Calculated properties

MACE-MPA-0+D3(BJ) (machine-learned potential) run on orthorhombic CsPbBr3, uniaxial strain ∥ [100]: +1% finished: volume = 38.0 Å³/atom [expt.: unstrained CsPbBr3 (Pnma): volume = 39.66 Å³/atom (293 K, diffraction)]